Crystal	Space group	Case	Theory	Remark	Result	expt.
AuCu2In	P3m1, no. 156	-	PBEsol	-	elastic modulus C33 167.9 GPa; elastic modulus C44 34.51 GPa; direction-averaged Drude plasma frequency 6.612 eV; bare in-plane plasma frequency ωp,ab 6.337 eV; Drude plasma energy ħω_p along the c axis 7.132 eV; direction-averaged ρλ 11.72 10⁻¹⁶ Ω m²	-
L12 LuAl3	-	-	r2SCAN	-	electron-phonon resistivity at 300 K 6.9 μΩ cm	-
rock-salt BaTe	-	-	optB88-vdW	-	cell volume per atom 43.4 Å³ per atom	volume = 42.62 Å³/atom (diffraction)
zinc-blende AlAs	-	uniaxial strain ε = -3% along [111]	PET-OMat-S (machine-learned potential)	-	cell volume per atom 23.1 Å³ per atom	unstrained AlAs (F-43m): volume = 22.67 Å³/atom (diffraction)
BaCu2S2	I4/mmm	+2% biaxial strain in the (001) plane	AM05	-	calculated Eg (direct) 0.181 eV	unstrained BaCu2S2 (α, Pnma): band gap = 2.3 eV
Ba2CuO2I	R-3m, no. 166	-	PBEsol	-	bulk modulus B 44 GPa	-
TiWIrAl	F-43m	-	r2SCAN	-	E_form -0.39 eV atom⁻¹	-
hexagonal ZnS	-	uniaxial strain ε = -3% along [0001]	Stillinger-Weber (force field)	-	cell volume per atom 19.7 Å³ per atom	unstrained ZnS (P63mc): volume = 19.81 Å³/atom (diffraction)
fluorite-type SrCl2	Fm-3m	at 4.5 GPa	GW (G₀W₀@LDA)	doubtful: the step to a band edge, which was taken from another method's bands, may not hold here	calculated Eg (direct) 7.987 eV	SrCl2 (Fm-3m) at ambient pressure: band gap = 7.5 eV (Cl K and L2)
LiTlGe	F-43m, no. 216	-	PET-OMAD-S (machine-learned potential)	-	isotropic aggregate VP 3.132 km/s; polycrystalline transverse sound velocity 1.721 km/s; Debye temperature derived from elastic moduli 203.7 K	-
Mg3S2Se	I-4m2, no. 119	-	PBEsol	-	me* 0.23 m₀	-
LiBaAs	P-6m2, no. 187	at 0.5 GPa	GW (G₀W₀@PBE)	-	calculated band gap Eg 1.13 eV	-
TiNbC2	P4/mmm, no. 123	-	PBEsol	-	DOS within ~0.2 eV of EF 0.317 states/eV per atom; ⟨vF⟩ 6.305 10⁵ m/s; Hill-averaged shear modulus GH 213.2 GPa; Young's modulus (Voigt–Reuss–Hill average) 515.7 GPa; elastic modulus C11 570.0 GPa; elastic modulus C12 194.1 GPa	-
rock-salt SrS	-	[001]–[110] shear strain: +3%	PBEsol	-	Poisson's ratio (Voigt–Reuss–Hill average) 0.233; isotropic aggregate VP 5.154 km/s; polycrystalline transverse sound velocity 3.040 km/s; Debye temperature derived from elastic moduli 336.1 K	-
wurtzite AlN	P63mc, no. 186	ε_biax = +1% in the (0001) plane	HSE06	-	calculated Eg (direct) 5.271 eV	unstrained AlN (2H, P63mc): band gap = 6.2 eV (300 K)
ordered Mg0.5Zn0.5Te	P-4m2, no. 115	-	LDA	-	cell volume per atom 29.7 Å³ per atom	-